compound & symmetry & system & functional & remark & result & measured \\
\hline
Pb3Si3C4Ge2 & P3m1, no. 156 & -2% axial strain in the [1-100] direction & rev-vdW-DF2 & - & volume 17.6 Å^3/atom & - \\
InAl2As2Bi & P3m1, no. 156 & - & DFT (LDA) & - & lowest optical-branch frequency at the BZ center (negative for an imaginary mode) 27.11 1/cm & - \\
alpha-MnS & Fm-3m & - & DFT-PBE & not the ground state; without LO-TO splitting & highest phonon wavenumber at q = 0 (without LO–TO splitting) 233 1/cm & highest zone-centre phonon 185 cm⁻¹ (rock salt, infrared reflectance) \\
BaSrBi4O12 & P2/m, no. 10 & at the lattice parameters of BaSrSb4O12 & PBE0@PBE & - & calculated smallest direct gap 4.318 eV & - \\